First-principles data

DFT (r2SCAN) predicts that LiBeAsO4 (R3, no. 146) has a magnetic moment of 0.0 Bohr magnetons per atom.
diffusion Monte Carlo on cohesion (with LDA's fixed nodes, against r²SCAN+rVV10) gives Ca5P8 (C2/m, no. 12) a cohesive energy correction ΔE_coh from diffusion quantum Monte Carlo of -0.35 eV/atom.
r²SCAN+rVV10 gives BaCd2P2 (P-3m1, no. 164) a rigidity modulus of 36 GPa and a Young modulus of 89 GPa.
DFT (r2SCAN) gives TiVGeC (P-3m1, no. 164) a rigidity modulus of 121 GPa and a Young modulus of 298 GPa.
DFT (r2SCAN) predicts that gamma-P3N5(100) surface (Imm2, no. 44) has a surface energy of 1.2 J/m2.
r²SCAN+U predicts that Cu3SiO4 (I-42m, no. 121) has a largest atomic magnetic moment of 0.55 Bohr magnetons, a magnetisation μ_0M of 0.00 T and an energy advantage of parallel spin alignment over the best alternative arrangement of -3.8 meV per magnetic atom.
r²SCAN+rVV10 predicts that 1T-HfS2(0001) surface has an ionization energy of 6.7 eV.
hybrid DFT (HSE06) predicts that MgZn3S4 (P-43m, no. 215) has a calculated minimum direct energy gap of 3.51 eV, a theoretical density of 3.51 g/cm3 and a formation energy ΔE_cp relative to the most competing phases of 14 meV/atom. Experimentally, Zn0.75Mg0.25S (alloy, P63mc) has a band gap of 3.95 eV (film, 300 K, optical transmission).
DFT (r2SCAN) gives NaSnF5 (C2/c, no. 15) a theoretical density of 3.59 g/cm3, a formation energy ΔE_cp relative to the most competing phases of 0 meV/atom and an E_coh per atom of 4.07 eV/atom.
r²SCAN+U gives Pb2V3O9 (Cc, no. 9) a magnetic moment of 0.0 Bohr magnetons per atom.
r²SCAN+rVV10 predicts that La4Se2Br3 (P-3m1, no. 164) has a theoretical density of 5.80 g/cm3, a formation energy ΔE_cp relative to the most competing phases of 22 meV/atom, an E_coh per atom of 5.00 eV/atom and a density of states at the Fermi energy of 0.54 per eV per atom.
a fit to the RPA's screening (on r²SCAN's bands) predicts that Na2OsO4 (P-62m, no. 189) has an inverse screening radius of 1.33 Å⁻¹.
r²SCAN+rVV10 gives Cu2Al2Se3S(110) surface (C2, no. 5) a surface energy of 0.6 J/m2.
hybrid DFT (HSE06) gives NiAs-type BaO a calculated minimum direct energy gap of 3.84 eV. When BaO (NaCl type, Fm-3m) is measured, the smallest direct gap is 3.98 eV (single crystal, 2 K, direct gap at X point).
r²SCAN+U predicts that o-TmMnO3 has a compression modulus of 183 GPa.
DFT (r2SCAN) predicts that the (211) surface of Ti2TaSi2 (P4/mbm) has a surface energy of 2.3 J/m2.
r²SCAN+rVV10 gives sulvanite-type Cu3VTe4(100) surface (P-43m, no. 215) an ionization energy of 4.4 eV.
r²SCAN+rVV10 predicts that P4O7Se(011) surface (P21/c, no. 14) has a surface energy of 0.1 J/m2.
the Wannier-Mott model (on r²SCAN's masses and permittivity) predicts that TlDyS2 (R-3m, no. 166) (remark: by the Wannier-Mott model) has a first singlet exciton binding energy using G0W0 levels of 0.082 eV.
DFT (r2SCAN) predicts that TbFeCl (R-3m, no. 166) has a volume of 23 Å³/atom.
r²SCAN+D4 predicts that Bi3SeS2(0001) surface (P-3m1, no. 164) has a workfunction of 5.0 eV.
DFT (r2SCAN) gives LiCdSb (F-43m) a ΔE_f of -0.5 eV/atom.
DFT (r2SCAN) predicts that Y2Ir2O7 (Fd-3m) (no spin) has a rigidity modulus of 84.2 GPa and a Young modulus of 224 GPa.
hybrid DFT (HSE06) gives wurtzite GaAs (P63mc, no. 186) a calculated minimum direct energy gap of 1.35 eV. Experiment gives GaAs (F-43m) a band gap of 1.4 eV (300 K).